Calculated properties

DFT (r2SCAN) gives Al<sub>3</sub>B<sub>5</sub>As<sub>8</sub> (Pm) an electronic density of states near the Fermi level (within about 0.4 eV) of 0.215 states/eV per atom.
MACE-MPA-0 (machine-learned potential) gives ScSi<sub>2</sub>NbO<sub>8</sub> (I-4m2) (-2.4% biaxial strain in the (110) plane) an energy difference ΔE with respect to the unstrained lattice of 12.65 meV/atom and a ⟨σ<sub>∥</sub>⟩ (tension positive) of -7.841 GPa.
DFT (PBEsol) gives a sheet of ordered MoSe<sub>1.75</sub>S<sub>0.25</sub> (+2% biaxial strain in its plane) an average nearest-neighbour interatomic distance of 2.486 angstrom, a vertical distance between the top and bottom atoms of 3.331 angstrom, a smallest first-neighbour distance of molybdenum of 2.404 angstrom and a maximum first-shell Mo–neighbour separation r<sub>max</sub> of 2.535 angstrom.
DFT (r2SCAN) gives WMo<sub>2</sub>N<sub>3</sub> (P6<sub>3</sub>/mmc) (-1.6% biaxial strain in the (0001) plane) a calculated energy band gap of 0.00 eV.
DFT (PBEsol) gives LiC (P6<sub>3</sub>/mmc) an atomic volume of 11.0 Å³/atom. When LiC (Immm) is measured, the volume is 11.99 Å³/atom (diffraction).
GW (G0W0 from PBE) gives KTlCl<sub>2</sub> (P-3m1) (on the lattice of KTlBr2) a calculated energy band gap of 5.69 eV.
DFT (PBEsol) gives Nb (Im-3m) a mass per unit volume of 8.842 g/cm3, an average nearest-neighbour interatomic distance of 2.830 angstrom, a lattice parameter along the a axis of 3.268 angstrom and an average of the 8 shortest interatomic distances from the Nb site of 2.830 angstrom. In experiments on it, the density is 8.5 g/cm³ (bcc) and a = 3.301 Å (bcc, 298 K).
DFT (PBE) gives NiAs-type IrSn an electronic density of states near the Fermi level (within about 0.2 eV) of 0.406 states/eV per atom and an average Fermi velocity of 7.536 10⁵ m/s.
DFT (r2SCAN) predicts that WNbIr<sub>2</sub>Co<sub>4</sub> (Amm2) has an electronic density of states near the Fermi level (within about 0.2 eV) of 0.397 states/eV per atom, a spin polarisation in the vicinity of the Fermi level of -19.00 % and a largest atomic spin magnetic moment of 1.145 μB.
DFT (PBE) gives MgSi<sub>3</sub> (P-6m2) an atomic volume of 16.5 Å³/atom.
DFT (PBEsol) gives β-Mg2P2O7 (C2/m) (+1.6% biaxial strain in the (001) plane) a lattice parameter along the a axis of 6.550 angstrom, a b of 8.435 angstrom, a c of 4.460 angstrom, a mass per unit volume of 3.091 g/cm3, an average nearest-neighbour interatomic distance of 1.633 angstrom and a smallest first-neighbour distance of phosphorus of 1.532 angstrom. In experiments on unstrained Mg2P2O7 (monoclinic, P21/c), the density is 3.06 g/cm³.
DFT (PBEsol) gives elpasolite dipotassium sodium aluminum hexafluoride (-1.5% biaxial strain in the (111) plane) an energy difference ΔE with respect to the unstrained lattice of 1.786 meV/atom and a ⟨σ<sub>∥</sub>⟩ (tension positive) of -1.459 GPa.
MACE-MPA-0 (machine-learned potential) predicts that TiMo<sub>2</sub> (Fmmm) (+1.5% biaxial strain in the (010) plane, other dimensions held) has an energy difference ΔE with respect to the unstrained lattice of 10.35 meV/atom and a ⟨σ<sub>∥</sub>⟩ (tension positive) of 6.681 GPa.
DFT (r2SCAN) predicts that a sheet of ordered PdSe<sub>0.5</sub>Te<sub>0.5</sub> (on the lattice of Ni2SeTe) has an electronic density of states near the Fermi level (within about 0.2 eV) of 0.750 states/eV per atom.
optB88-vdW gives antifluorite Mg2Ge (Fm-3m) a bulk modulus K of 51 GPa. Experimentally, it has a bulk modulus of 54.6 GPa (single crystal, from measured single-crystal elastic constants).
CHGNet 0.3.0 (machine-learned potential) predicts that Ag2TiMoO6 (P4/mmm, tetragonal) (remark: without LO-TO splitting) has a highest phonon wavenumber at q = 0 (without LO–TO splitting) of 734 cm⁻¹.